Computed values

HfZr₄Se₁₀ in R-3m, neutral selenium vacancy (V_Se) (site 2 of 5), supercell size: 45 atoms, reference: pure elements / PBEsol / ΔE_f: 0.70 eV
MgZn₂Cd₃O₆ in Cm / BLYP (remark: doubtful: it includes the strain energy of another functional's geometry) / enthalpy of mixing ΔH_mix from the P31m end members MgZn₅O₆ and MgCd₅O₆: 5.707 meV/atom
rhombohedral germanium monotelluride, (11-20) slab, 10.5 Å slab / PET-MAD-S 1.6 (machine-learned potential) / surface energy per unit area: 0.42 J/m^2
rock-salt cesium fluoride in Fm-3m, (110) slab, 10.5 Å slab / PBEsol / surface energy per unit area: 0.27 J/m^2
Ga₄SbP₃ in P-43m / PET-OMat-S (machine-learned potential) / enthalpy of mixing ΔH_mix from the F-43m end members GaSb and GaP: 59.46 meV/atom
TiGeSi in C2/c, (001) slab, 4.3 Å slab / PBEsol / electron work function: 3.96 eV
HfNbGe2O8 in P422 / MACE-MPA-0 (machine-learned potential) / second-order elastic constant C44: 59.61 GPa / highest phonon frequency at q = 0 for the cell used in the calculation: 718.4 1/cm
NaCl-type rubidium hydride, (001) slab, 11.9 Å slab / LDA / IP: 3.34 eV
corundum-type indium sesquioxide in R-3c, (0001) slab, 14.8 Å slab / PBE / conduction band minimum below the vacuum level: 5.15 eV [measured: In2O3 (Ia-3): electron affinity 4.5 eV]
Mg3CdZn2O6 in P3m1, neutral Cd-on-Zn antisite (site 1 of 2), 36-atom cell / r²SCAN / average outward displacement of the defect's nearest neighbors: 0.187 Å / largest atomic shift in the host crystal: 0.198 Å
orthorhombic TiNiSi in Pnma, (100) surface, 6.1 Å film / r²SCAN / electron work function: 4.66 eV
CaMnBi₂ in P4/nmm, (100) slab, 4.5 Å slab / PBE (remark: not the ground state) / magnetic moment per atom: 1.00 Bohr magnetons per atom
HfZr₃O₈ in I-42m, niobium-on-zirconium substitution (Nb_Zr) (site 1 of 2), 1 in every 12 substituted / r²SCAN / net spin magnetisation per cell: 1 μ_B
InAlN₂ in P3m1, iron-on-aluminum substitution (Fe_Al), 1 in every 9, with +1.6% equibiaxial strain parallel to (0001) in the ordered crystal's frame / PBEsol (remark: doubtful) / substitutional energy: 3.61 eV
monoclinic InGaO₃ / PBEsol / atomic volume: 12.4 Å3/atom [measured: InGaO3 (P63/mmc): volume 11.42 Å³/atom (diffraction)]
InAlAsSb in P3m1, (11-20) slab, 8.5 Å slab / PBEsol (remark: doubtful: it includes the strain energy of another functional's geometry) / surface energy per unit area: 0.37 J/m^2
PdSeS in P21/c / PBEsol / average bond length from Pd to its 4 closest atoms: 2.379 Å
MgGa₂O₄ (magnesium gallate) in I4₁/amd / HSE06@PBE (remark: doubtful: differences from other cells or methods may come from unequal k-meshes, smearings or other settings) / theoretical width of the largest electronic gap close to E_F: 4.705 eV / theoretical electronic gap between occupied and empty levels: 4.705 eV
MgCr₂O₄ (magnesium chromite) in I4₁/amd, antimony-on-magnesium substitution (Sb_Mg), 1 in every 4 substituted / PBEsol (remark: doubtful) / net spin magnetisation per cell: 0.077 μ_B / largest single-site spin moment (m_max): 2.806 μ_B
Bi₂Sb₂SeSTe₄ in Cm / r2SCAN+rVV10 / directional harmonic mean hole mass ⟨1/m_h*⟩⁻¹: 0.417 m₀
sodalite-type magnesia, (001) slab, 9.4 Å slab / rigid-ion Morse (force field) / surface energy per unit area: 1.57 J/m^2 [measured: MgO (Fm-3m): surface energy 1.2 J/m² ((001) face, extrapolated to 0 K)]
Zr₂Fe in I4/mcm / PBEsol / length of lattice vector a: 6.177 Å / lattice parameter c: 5.649 Å [measured: a = 6.369, c = 5.591 Å (powder X-ray diffraction)]
TiSnS₃Se in P3m1 / r2SCANh / theoretical width of the largest electronic gap close to E_F: 0.614 eV / theoretical electronic gap between occupied and empty levels: 0.614 eV
CoNiAl₂ in P2₁ / PBEsol / smallest interatomic separation: 2.360 Å